bcc Ta / r²SCAN+rVV10 / volume per atom 18.0 Å^3/atom [lab value: volume 18.01 Å³/atom (diffraction)]
Mg2PtPb (space group P63/mmc), at 1 GPa / WC / volume per atom 20.6 Å^3/atom
Zn3Cd2S3Se2 (space group No. 160), uniaxially strained by -3% along [0001] / DFT (LDA) / volume per atom 22.0 Å^3/atom
β-MnNi, (001) biaxial strain, ε = +1% / DFT-PBE / volume per atom 12.5 Å^3/atom [lab value: unstrained MnNi (Pm-3m): volume 13.23 Å³/atom (diffraction)]
Si3Ge2C3 (space group No. 35), (001) biaxial strain, ε = +0.75% / GFN1-xTB (tight binding) / volume per atom 14.4 Å^3/atom
GaAlSbBi (space group Pmm2) / rSCAN / volume per atom 30.8 Å^3/atom
CrO3 (space group No. 40), uniaxially strained by +1% along [100] / r²SCAN+D3(BJ) / volume per atom 14.0 Å^3/atom [lab value: unstrained CrO3 (Ama2): volume 14.71 Å³/atom (diffraction)]
TlInBi2 (space group P4/mmm) / DFT-PBE / volume per atom 31.4 Å^3/atom
Bi3Te2Se (space group No. 156) / PET-MAD-S 1.6+D3(BJ) (machine-learned potential) / volume per atom 33.1 Å^3/atom
TiCo3Cs2F12 (space group No. 12) / PBE+U / volume per atom 16.8 Å^3/atom
GeSiO4 (space group I41md), -0.5% uniaxial strain along [110] / MACE-MPA-0 (machine-learned potential) / volume per atom 8.9 Å^3/atom
SiPb (space group No. 194) / DFT-PBEsol / volume per atom 24.3 Å^3/atom
MoW2Nb2 (space group No. 12), (001) biaxial strain, ε = -2% / DFT (LDA) / volume per atom 15.7 Å^3/atom
TiSn3S7Te (space group R3m) / SevenNet-0 (machine-learned potential) / volume per atom 24.2 Å^3/atom
Rh3AgB4 (space group Pmm2), +1.5% uniaxial strain along [001] / PET-OMAD-S (machine-learned potential) (remark: doubtful: it relaxed to a cell whose proportions differ from the given one's by over 8%) / volume per atom 10.4 Å^3/atom
gamma-FeNaO2 / PBE+U / volume per atom 14.5 Å^3/atom [lab value: FeNaO2 (Pna21): volume 13.60 Å³/atom (diffraction)]
γ-AlTi, pressure: 6 GPa / DFT-r2SCAN / volume per atom 15.3 Å^3/atom
calcite-type FeBO3 (space group No. 167) / MACE-MPA-0 (machine-learned potential) (remark: not the ground state) / volume per atom 9.3 Å^3/atom [lab value: volume 8.95 Å³/atom (diffraction)]
HfSSe (space group No. 156), uniaxially strained by +3% along [0001] / optB88-vdW / volume per atom 24.6 Å^3/atom
Fe4Co3Ni (space group I4/mmm), +2.4% biaxial strain in the (100) plane / DFT-PBE / volume per atom 11.9 Å^3/atom
YRh3C (space group Pm-3m), +1.5% uniaxial strain along [111] / DFT-PBEsol / volume per atom 14.1 Å^3/atom
TiHf3C4 (space group No. 65) / DFT (LDA) / volume per atom 11.5 Å^3/atom
NiRu3 (space group No. 187), (0001) biaxial strain, ε = +1% / DFT-PBE / volume per atom 13.4 Å^3/atom
Ba2TiRuO6 (space group P4/mmm), +0.5% biaxial strain in the (100) plane / DFT-PBE / volume per atom 13.2 Å^3/atom
GeHfO4 (space group No. 216) / DFT-PBE / volume per atom 25.4 Å^3/atom [lab value: GeHfO4 (I41/a): volume 10.34 Å³/atom (diffraction)]
GaInO3 (space group No. 8) / DFT-PBEsol / volume per atom 12.0 Å^3/atom [lab value: GaInO3 (P63/mmc): volume 11.42 Å³/atom (diffraction)]
cubic TiBaO3, uniaxially strained by +1.5% along [001] / DFT-PBE / volume per atom 13.3 Å^3/atom [lab value: unstrained TiBaO3 (Pm-3m): volume 13.61 Å³/atom (diffraction)]
Nb3O7F (space group No. 65) / DFT-PBE / volume per atom 12.3 Å^3/atom
Ti3ZrO8 (space group No. 21), (100) biaxial strain, ε = +1.2% / GFN1-xTB (tight binding) / volume per atom 11.0 Å^3/atom
Ge2SbGaTe5 (space group No. 156), P3m1 ordering, 20% unlike pairs / rVV10 / volume per atom 30.0 Å^3/atom
Pd2TaScSi2 (space group No. 160) / BLYP / volume per atom 18.9 Å^3/atom
TiHfSi2 (space group No. 31) / PET-OMAD-S (machine-learned potential) / volume per atom 15.6 Å^3/atom